How well do first-principles methods describe C5H7ClN2O3S (P21/c)?

Volume: expt.: 11.12 Å³/atom (293 K, diffraction) | calculated: r2SCAN+rVV10 10.73 Å³/atom